Calculated properties

At the LDA level, HfZrWN3 (P3m1) (remark: doubtful: it includes the strain energy of another functional's geometry) shows a formation energy of -1.5 eV/atom.

At the PBE level, NaLaHf2O6 (Amm2, No. 38) shows a calculated band gap of 3.8 eV.

According to r²SCAN, GaSb3N4 (P-43m, No. 215) has a formation energy of 0.8 eV/atom.

At the rVV10 level, Tl3AlGa2S3Se3 (Cm, No. 8) shows a volume of 27 Å³/atom.

At the PBEsol level, PdNi (R-3m, No. 166) (-0.75% (0001) biaxial strain) shows a density of states within about 0.2 eV of the Fermi level of 1.611 states/eV per atom, a mean Fermi velocity of 2.935 10⁵ m/s, a spin polarisation near the Fermi level of -75.18 %, a largest spin moment on one atom of 0.775 μB, an energy relative to the unstrained cell of 1.857 meV/atom and a mean in-plane stress, positive in tension of -3.000 GPa.

At the PBEsol level, a freestanding sheet of Bi4OSe5 shows a formation energy of -0.4 eV/atom.

According to PBEsol, SbBPAs (R3m, No. 160) has a formation energy of 0.3 eV/atom.

At the r²SCAN level, ZrHfCN (Cm, No. 8) (+3% (010) biaxial strain) shows a density of states within about 0.2 eV of the Fermi level of 0.247 states/eV per atom, an energy relative to the unstrained cell of 36.76 meV/atom and a mean in-plane stress, positive in tension of 15.41 GPa.

At the rev-vdW-DF2 level, ZnSiN2 (zinc silicon nitride) (P-6m2, No. 187) (at 3 GPa) shows a density of states within about 0.2 eV of the Fermi level of 0.399 states/eV per atom and a mean Fermi velocity of 3.526 10⁵ m/s.

According to LDA, Ga6N3P2As (P3m1) (+2.4% biaxial strain in the (0001) plane, other dimensions held) has a density of states within about 0.4 eV of the Fermi level of 0.075 states/eV per atom.

At the PBE level, Pb2SnTiO6 (Pmm2) (remark: doubtful) shows a hole mass (harmonic mean over directions) of 0.678 m_e.

When TaC (Fm-3m) is measured, the volume is 11.04 Å³/atom (diffraction). According to PBE+rVV10L, TaC (F-43m) has a volume of 14 Å³/atom.

At the r²SCAN level, Ni2Ga3 (P-3m1, No. 164) shows a formation energy of -0.4 eV/atom.

According to GW (G0W0 from LDA), Ga2AlAs3 (P3m1, No. 156) has a calculated band gap of 1.4 eV.

At the MACE-MPA-0+D3(BJ) (machine-learned potential) level, ScGa2AlN4 (P-42m, No. 111) (remark: without LO-TO splitting) shows a highest zone-center phonon of 696 cm-1.

According to PBE, TiNbO4 (P2_1, No. 4) has a density of 5.402 g/cm³, a mean distance to the nearest neighbour of 2.009 Å, a lattice constant a of 4.979 Å, a lattice constant b of 4.979 Å, a lattice constant c of 5.186 Å and a β of the conventional cell of 101.7 °.

At the PBE level, Rb2LaLuS4 (C2/m) shows a calculated smallest direct gap of 2.532 eV.

At the MACE-MPA-0 (machine-learned potential) level, ScCu2InO4 (C2/m, No. 12) (-2.25% (001) biaxial strain) shows an energy relative to the unstrained cell of 9.416 meV/atom and a mean in-plane stress, positive in tension of -4.814 GPa.

According to PBE+D3(BJ), SnPtS4 (P2/m, No. 10) (-1% (100) biaxial strain) has a lattice constant a of 5.379 Å, a lattice constant b of 3.596 Å, a lattice constant c of 6.194 Å, a density of 6.127 g/cm³, a mean distance to the nearest neighbour of 2.423 Å and a shortest distance from Pt to its first shell of neighbours of 2.398 Å.

At the PBEsol level, Ti2NbCN2 (Imm2, No. 44) shows a volume of 10 Å³/atom.

According to LDA, ordered TiSe1.5Te0.5 (P3m1, No. 156) (-1% (0001) biaxial strain) has a volume of 22 Å³/atom.

At the rVV10 level, Ge2SbScTe5 (P3m1, No. 156) shows a volume of 30 Å³/atom.

At the PET-OMat-S (machine-learned potential) level, YScN2 (P4/mmm, No. 123) (under uniaxial strain of -4.5% in the [100] direction) (remark: without LO-TO splitting) shows a highest zone-center phonon of 505 cm-1.

At the rSCAN level, ordered Mg0.5Zn0.5O (P3m1, No. 156) (-1.5% (0001) biaxial strain) shows an energy relative to the unstrained cell of 3.952 meV/atom and a mean in-plane stress, positive in tension of -3.454 GPa.

At the PBE level, Ba4BiAs (Cmcm, No. 63) shows a formation energy of -0.8 eV/atom.

At the PBE level, WVN2 (P63/mmc) (+1.2% uniaxial strain along [11-20]) shows a mean transverse strain of -0.226 %.

According to SevenNet-0 (machine-learned potential), ordered Ta3Ge0.5Si0.5 (Pm-3, No. 200) (+0.5% (110) biaxial strain) has an energy relative to the unstrained cell of 0.663 meV/atom and a mean in-plane stress, positive in tension of 1.247 GPa.

At the PBEsol level, AgAlAs2P2 (C2, No. 5) (at 1.5 GPa) shows a lowest optical phonon at the zone centre (negative if imaginary) of 41.13 cm⁻¹.

At the PBEsol level, CoAuSn8 (C222, No. 21) shows a volume of 23 Å³/atom.

At the HSE06@PBE level, a freestanding sheet of ordered HfSe0.75S1.25 (-2.4% equibiaxial in-plane strain) shows a calculated band gap of 1.1 eV.

According to SevenNet-0+D3(BJ) (machine-learned potential), ordered Sb2S1.5Te1.5 (C2/m, No. 12) has a formation energy of -0.2 eV/atom.

At the GLLB-SC level, layered lithium niobite (under uniaxial strain of -1.2% in the [0001] direction) shows a hole mass (harmonic mean over directions) of 0.719 m_e.